Simulation summary

Experimentally, Li3TaO4 (C2/c) has a volume of 9.39 Å³/atom (diffraction). HSE06 gives monoclinic Li3TaO4 in P2/c an average volume per atom of 9.3 Å^3/atom.
r²SCAN+U gives orthorhombic BaMn2O4 in Pbcm an average volume per atom of 13.3 Å^3/atom.
HSE06 predicts that monoclinic CrP2O6 in C2/c has an average volume per atom of 12.1 Å^3/atom.
r²SCAN+U predicts that orthorhombic SrV2O5 in Pmmn has an average volume per atom of 13.3 Å^3/atom.
r²SCAN predicts that hexagonal YPd2B in P6222 has an average volume per atom of 16.2 Å^3/atom.
r²SCAN predicts that full-Heusler Co2FeGe has an average volume per atom of 11.6 Å^3/atom.
In the lab, BaAg2S2 (P-3m1) shows a volume of 23.97 Å³/atom (diffraction). r²SCAN+rVV10 gives trigonal BaAg2S2 in P-3m1 an average volume per atom of 23.6 Å^3/atom.
As measured, SrPo (Fm-3m) has a volume of 39.23 Å³/atom (diffraction). r²SCAN gives rock-salt SrPo an average volume per atom of 40.3 Å^3/atom.
r²SCAN predicts that orthorhombic Mg2InSbN4 in Pmn21 has an average volume per atom of 13.9 Å^3/atom.
r²SCAN gives cubic LiCaBi in F-43m an average volume per atom of 31.4 Å^3/atom.
r²SCAN+rVV10 predicts that tetragonal Co8Ni in I4/mmm has an average volume per atom of 10.7 Å^3/atom.
r²SCAN predicts that ScNi4Cu in F-43m has an average volume per atom of 12.3 Å^3/atom.
r²SCAN+rVV10 predicts that hexagonal CoNb3S6 in P6322 has an average volume per atom of 17.2 Å^3/atom.
r²SCAN predicts that tetragonal CsBa2Ga2F11 in I4/mmm has an average volume per atom of 17.1 Å^3/atom.
In experiments on P (Cmce), the volume is 19.03 Å³/atom (293 K, diffraction). r²SCAN+rVV10 predicts that monoclinic P in C2/m has an average volume per atom of 25.9 Å^3/atom.
r²SCAN predicts that Ir4CuGa3 in I4/mmm has an average volume per atom of 13.5 Å^3/atom.